Task: estimate the HSE06 result for RbKCaPbO4 (P2/m).
Answer: calculated electronic band gap 2.47 eV

Task: estimate the GW (G0W0@PBEsol) result for iron (Fm-3m) (remark: doubtful).
Answer: calculated electronic band gap 0.00 eV
When Fe (phase not stated) is measured, the band gap is 0 eV (a metal, no gap).

Task: estimate the HSE06 result for Li2In2Se3Te (C2).
Answer: calculated electronic band gap 2.36 eV

Q: What does PBEsol give for Rb3SbTe3 (R3m) (on the lattice of Cs3SbTe3)?
A: The calculated electronic band gap is 1.01 eV.

Q: What does r2SCAN+D3(BJ) give for Be3HgS2Se2 (Fmm2)?
A: The calculated electronic band gap is 2.30 eV.

Q: What does B1WC give for Ga2S2Te (Cc) (-3% uniaxial strain along [100])?
A: The calculated electronic band gap is 2.64 eV.

Q: What does r²SCAN give for Cd3Zn2S3Se2 (R3m)?
A: The calculated electronic band gap is 1.60 eV.

Task: estimate the HSE06 result for YNiHgSi2 (I-4m2).
Answer: calculated electronic band gap 0.00 eV

Task: estimate the HSE06 result for Ni2CuAl4 (I4/mmm).
Answer: calculated electronic band gap 0.00 eV

Task: estimate the WC result for LiHg2BSe4 (I-4) (-1.5% biaxial strain in the (001) plane).
Answer: calculated electronic band gap 0.85 eV

Q: What does PBEsol give for SnPbGe3Si3 (Pm) (+2% biaxial strain in the (001) plane)?
A: The calculated electronic band gap is 0.00 eV.

Task: estimate the PBEsol result for wurtzite-stannite MgCu2SiS4 (+1.5% biaxial strain in the (001) plane).
Answer: calculated electronic band gap 1.64 eV
Experiment gives unstrained MgCu2SiS4 (Pmn21) an optical gap of 3.2 eV (at an unstated temperature, by diffuse reflectance).

Task: estimate the optB86b-vdW result for Na2YBiTe3Se (Pm) (-1% biaxial strain in the (010) plane).
Answer: calculated electronic band gap 1.55 eV

Q: What does HSE06 give for Mg2CaBN3 (P63/mmc) (-1.5% biaxial strain in the (0001) plane)?
A: The calculated electronic band gap is 0.87 eV.

Task: estimate the HSE06 result for zinc-blende ZnSe (+4.5% uniaxial strain along [110], other dimensions held).
Answer: calculated electronic band gap 2.12 eV
Measurements on unstrained ZnSe (cubic, F-43m) find a band gap of 2.6 eV.

Task: estimate the r²SCAN result for Lu2Zn2AsSbO2 (P4mm).
Answer: calculated electronic band gap 0.73 eV

Q: What does r2SCAN+rVV10 give for 4H-zinc sulfide (+2% uniaxial strain along [11-20])?
A: The calculated electronic band gap is 2.62 eV.
Experimentally, unstrained ZnS (4H, P63mc) has a band gap of 3.85 eV.

Task: estimate the HISS result for MgY2Cu (P4/mmm).
Answer: calculated electronic band gap 0.00 eV

Q: What does SCAN give for SrLiBi (P63/mmc)?
A: The calculated electronic band gap is 0.84 eV.

Q: What does HSE06 give for Sr2WO5 (C2/c) (+2.4% biaxial strain in the (001) plane, other dimensions held)?
A: The calculated electronic band gap is 3.71 eV.
As measured, unstrained Sr2WO5 (Pna21) has a band gap of 4.0 eV (powder, UV-vis diffuse reflectance).

Q: What does revTPSS give for Ba2LaNbO6 (R-3) (on the lattice of Ba2LaBiO6)?
A: The calculated electronic band gap is 3.06 eV.

Task: estimate the HSE06 result for Ta4GeC2P (P-6m2).
Answer: calculated electronic band gap 0.00 eV

Q: What does WC give for Pd3PtAg2S6 (P-3m1) (at 8 GPa) (remark: doubtful: the gap is so narrow that the bands may be crossed or inverted)?
A: The calculated electronic band gap is 0.11 eV.

Task: estimate the HISS result for CdI2-type GeI2 (P-3m1).
Answer: calculated electronic band gap 2.86 eV
Measurements on GeI2 (P-3m1) find a band gap of 2.59 eV (optical measurement).